First-principles data

r²SCAN run on rhombohedral Zr₇Rh₃B₁₆ (R3̄m, no. 166) finished: formation energy per atom = -0.90 eV atom⁻¹
r²SCAN run on rock-salt MgTe finished: formation energy per atom = -0.99 eV atom⁻¹ [measured: MgTe (P63mc): formation enthalpy -208 kJ/mol (powder, tabulated experimental enthalpy)]
LDA run on monoclinic Sr₅CaCu₁₂Si₆Se₂₄ (C2, no. 5) finished: formation energy per atom = -0.71 eV atom⁻¹
r²SCAN run on orthorhombic CaMg₂Pt (Pnma, no. 62) finished: formation energy per atom = -0.68 eV atom⁻¹
PBEsol run on cubic RbPd₂ (Fd3̄m, no. 227) finished: formation energy per atom = 0.13 eV atom⁻¹
r²SCAN run on Ti5N6 (C2/m) finished: formation energy per atom = -1.76 eV atom⁻¹
r2SCAN+rVV10 run on monoclinic CaYGaGeO₆ (P2₁, no. 4) finished: formation energy per atom = -2.83 eV atom⁻¹
r2SCAN+rVV10 run on SrNiCu (Imma) finished: formation energy per atom = 0.08 eV atom⁻¹
r2SCAN+rVV10 run on rhombohedral InGa₃Sb₃As (R3m, no. 160) finished: formation energy per atom = -0.25 eV atom⁻¹
r2SCAN+rVV10 run on monoclinic Na₂ScSbTe₄ (P2/m, no. 10) finished: formation energy per atom = -0.97 eV atom⁻¹
r²SCAN run on tetragonal Ta₂Cu₂In (P4/nmm, no. 129) finished: formation energy per atom = 0.13 eV atom⁻¹
r2SCAN+U run on orthorhombic Ni₃O₂(BO₃) (Pbam, no. 55) finished: formation energy per atom = -1.61 eV atom⁻¹
r2SCAN+U run on orthorhombic V₂SiO₅ (Fddd, no. 70) finished: formation energy per atom = -2.75 eV atom⁻¹
HSE06+D3 run on orthorhombic Hg₂CdSeS₂ (Cmc2₁, no. 36) finished: formation energy per atom = -0.40 eV atom⁻¹
HSEsol run on orthorhombic Ba₃PtO₄ (Pmm2, no. 25) finished: formation energy per atom = -2.26 eV atom⁻¹
r²SCAN run on tetragonal W₁₇InAs₂ (P4/nmm, no. 129) finished: formation energy per atom = 0.03 eV atom⁻¹
r²SCAN run on La4ON (P4/nmm) finished: formation energy per atom = -1.54 eV atom⁻¹
r²SCAN run on monoclinic La₄Cu₂Te₃ (C2/m, no. 12) finished: formation energy per atom = -1.27 eV atom⁻¹
r2SCAN+rVV10 run on orthorhombic BaIn₂Te₂Se₂ (Pnma, no. 62) finished: formation energy per atom = -0.99 eV atom⁻¹
r2SCAN+U+rVV10 run on monoclinic Fe₂Cr₄O₁₅ (C2, no. 5) finished: formation energy per atom = -1.55 eV atom⁻¹
r²SCAN run on tetragonal Fe₂Co₄ZnAl (P4/mmm, no. 123) finished: formation energy per atom = -0.22 eV atom⁻¹
r²SCAN run on monoclinic LaZr₅N₈ (P2₁/m, no. 11) finished: formation energy per atom = -1.61 eV atom⁻¹
r2SCAN+rVV10 run on Rb4Sn2Te7 (C2) finished: formation energy per atom = -0.74 eV atom⁻¹
r²SCAN run on hexagonal HfPt₃ (P6₃/mmc, no. 194) finished: formation energy per atom = -1.14 eV atom⁻¹